{"formula": "rhombohedral Ag3Cu3Al2", "sg": "R-3m", "xc": "PBEsol", "density of states N(E) averaged over approximately E_F ± 0.2 eV [states/eV per atom]": 0.272}
{"formula": "NbWS2Se2", "sg": "P-6m2", "case": "+3% uniaxial strain along [11-20]", "xc": "GFN1-xTB (tight binding)", "density of states N(E) averaged over approximately E_F ± 0.2 eV [states/eV per atom]": 0.742, "strain energy per atom [meV atom⁻¹]": 2.715, "tension-positive uniaxial stress [GPa]": 2.565}
{"formula": "Ru5Rh3", "sg": "Im-3m", "case": "on the lattice of Ru5Ni3", "xc": "PBEsol", "density of states N(E) averaged over approximately E_F ± 0.2 eV [states/eV per atom]": 1.760, "degree of spin polarisation around E_F [%]": -2.70, "maximum local spin moment [μ_B]": 0.179}
{"formula": "AlB2-type ScB2", "sg": "P6/mmm", "xc": "PBEsol", "density of states N(E) averaged over approximately E_F ± 0.2 eV [states/eV per atom]": 0.308, "Fermi-surface average of v_F [10⁵ m/s]": 6.076, "VRH shear modulus G [GPa]": 202.9, "Hill-averaged Young's modulus [GPa]": 455.3, "C11 [GPa]": 512.9, "C12 [GPa]": 49.10, "experiment": "Young's modulus 480 GPa (experiment quoted from Levchenko et al.)"}
{"formula": "monoclinic ScVMo2", "sg": "P2/m", "case": "(010)-plane biaxial strain: +3%", "xc": "LDA", "density of states N(E) averaged over approximately E_F ± 0.2 eV [states/eV per atom]": 1.008, "Fermi-surface average of v_F [10⁵ m/s]": 3.738}
{"formula": "trigonal WReS3Se", "sg": "P3m1", "xc": "r2SCAN", "density of states N(E) averaged over approximately E_F ± 0.2 eV [states/eV per atom]": 0.349, "degree of spin polarisation around E_F [%]": 64.23, "maximum local spin moment [μ_B]": 0.639}
{"formula": "hexagonal TaInSe2", "sg": "P-6m2", "case": "fixed TaInS2 cell", "xc": "PBEsol", "density of states N(E) averaged over approximately E_F ± 0.2 eV [states/eV per atom]": 0.286, "Fermi-surface average of v_F [10⁵ m/s]": 3.808}
{"formula": "hexagonal TiNbN2", "sg": "P-6m2", "xc": "r2SCAN+rVV10", "density of states N(E) averaged over approximately E_F ± 0.2 eV [states/eV per atom]": 0.467, "Fermi-surface average of v_F [10⁵ m/s]": 3.590}
{"formula": "tetragonal NbO2", "sg": "I4_1/amd", "xc": "r2SCAN", "density of states N(E) averaged over approximately E_F ± 0.2 eV [states/eV per atom]": 0.240}
{"formula": "B1 LaP", "case": "under biaxial strain of +3% in the (001) plane, other dimensions fixed", "xc": "PBE", "remark": "doubtful", "density of states N(E) averaged over approximately E_F ± 0.2 eV [states/eV per atom]": 0.063}
{"formula": "hcp Ni", "sg": "P6_3/mmc", "xc": "PBE", "density of states N(E) averaged over approximately E_F ± 0.2 eV [states/eV per atom]": 2.065, "degree of spin polarisation around E_F [%]": -83.21, "maximum local spin moment [μ_B]": 0.700, "experiment": "Ni (Fm-3m): ordered moment 0.6 μB (for Ni, reduced to saturation at 0 K)"}
{"formula": "tetragonal Sb2S2Te", "sg": "I4/mmm", "case": "at 3 gigapascals", "xc": "PBE+D3(BJ)", "remark": "doubtful", "density of states N(E) averaged over approximately E_F ± 0.2 eV [states/eV per atom]": 0.113}
{"formula": "HfRuB", "sg": "P-62m", "xc": "PBE", "density of states N(E) averaged over approximately E_F ± 0.2 eV [states/eV per atom]": 0.248}
{"formula": "monoclinic Ti3VSi3Ge", "sg": "Pm", "case": "(010)-plane biaxial strain: +1%", "xc": "PBEsol", "density of states N(E) averaged over approximately E_F ± 0.2 eV [states/eV per atom]": 0.636, "strain energy per atom [meV atom⁻¹]": 1.575, "mean biaxial stress (tension positive) [GPa]": 1.852}
{"formula": "Mg2SbTe2", "sg": "P63/mmc", "xc": "PBE+D3(BJ)", "remark": "doubtful", "density of states N(E) averaged over approximately E_F ± 0.2 eV [states/eV per atom]": 0.825}
{"formula": "LuNbSe4", "case": "sheet, -0.75% uniaxial strain in its plane, at right angles to a shortest lattice vector", "xc": "PBEsol", "density of states N(E) averaged over approximately E_F ± 0.2 eV [states/eV per atom]": 0.156, "strain energy per atom [meV atom⁻¹]": 0.388, "uniaxial stress as force per unit width (positive for tension) [N/m]": -0.441}